Computed values

| crystal | space group | system | functional | remark | V/N [Å3/atom] | experiment |
|---|---|---|---|---|---|---|
| ordered Ba₀.₅Ca₀.₅TiO₃ | P4/mmm | - | rigid-ion Morse (force field) | - | 12 | - |
| TiTa2WCo8 | P3m1 | - | PBEsol | - | 12 | - |
| AgMnF3 | Pm-3m | - | MACE-MPA-0 (machine-learned potential) | not the ground state | 15 | - |
| Nb4AsP3 | Pmm2 | -0.75% uniaxial strain along [010] | SevenNet-l3i5 (machine-learned potential) | - | 17 | - |
| antifluorite Na₂Se | - | (110)-plane biaxial strain: +1% | PBEsol | - | 26 | unstrained Na2Se (Fm-3m): volume = 26.31 Å³/atom (diffraction) |
| NbMoS₂Se₂ | P3m1 | - | rev-vdW-DF2 | - | 20 | - |
| ordered Ga₀.₇₅Al₀.₂₅P₀.₂₅As₀.₇₅ | Pm | - | GFN1-xTB (tight binding) | - | 23 | - |
| phenacite-type Ge₃N₄ | - | - | PBE+D3(BJ) | - | 13 | - |
| AlNbO₄ | Pbcn | (001)-plane biaxial strain: +2.4% | r²SCAN | - | 10 | - |
| rock salt LiF | - | -1% [001] uniaxial strain | r²SCAN | - | 8 | unstrained LiF (Fm-3m): volume = 8.17 Å³/atom (diffraction) |
| ZnSiN₂ | R3m | - | PBE | - | 11 | - |
| ordered ZnSi₀.₂₅Ge₀.₇₅N₂ | P1 | -1.2% [010] uniaxial strain | r²SCAN | - | 12 | - |
| Ga3Al3P5As | Pmm2 | +1% uniaxial strain along [100] | PBE | - | 21 | - |
| ordered Zr₀.₅Ti₀.₅O₂ | Cmmm | (100)-plane biaxial strain: +1.6% | PBEsol | - | 12 | - |
| NiAgCu2 | P-3m1 | - | EAM (force field) | - | 13 | - |
| Cd₃SiO₅ | P4/nmm | (001)-plane biaxial strain: +0.5% | PBEsol | - | 13 | - |
| MoAs | P6₃/mmc | - | PBEsol | - | 16 | - |
| CoCu | P6̄m2 | - | PET-OMat-S (machine-learned potential) | - | 11 | - |
| BaSrTi2O6 | P4mm | - | r²SCAN | - | 12 | - |
| ordered Mg₀.₅Zn₀.₅O | R3̄m | - | RPBE | - | 10 | - |
| ordered Sn₀.₁Si₀.₉ | I4̄m2 | -1% [001] uniaxial strain | PBEsol | - | 21 | - |
| ordered W₀.₅Mo₀.₅S₁.₅Se₀.₅ | P3m1 | -3.6% [0001] uniaxial strain | GFN1-xTB (tight binding) | - | 17 | - |
| Ta4NbHfC4 | C2/m | - | PBE | - | 13 | - |
| Bi₂Te₂Se | R3̄m | - | PBE+D3(BJ) | - | 32 | - |
| MoTeBr | F4̄3m | - | vdW-DF | - | 28 | - |
| Nb2CuAl | Pmmm | - | r²SCAN | - | 16 | - |
| ordered In₀.₂₅Al₀.₇₅P₀.₅As₀.₅ | Pm | - | GFN1-xTB (tight binding) | - | 23 | - |
| ordered Ni₂In₁.₅Al₁.₅ | P2/m | +2.4% [100] uniaxial strain | MACE-MPA-0 (machine-learned potential) | - | 16 | - |
| CoNi₂Si₆ | Immm | -2% [010] uniaxial strain | PBEsol | - | 13 | - |
| CrNbVN₃ | P6̄ | - | PET-OMat-S (machine-learned potential) | - | 10 | - |
| orthorhombic tridymite (SiO₂) | C222₁ | (001)-plane biaxial strain: +0.75% | PBEsol | - | 16 | unstrained SiO2 (C2221): volume = 15.08 Å³/atom (diffraction) |
| Fe₅CoPtNi | P4/mmm | +0.8% [010] uniaxial strain | MACE-MPA-0 (machine-learned potential) | - | 12 | - |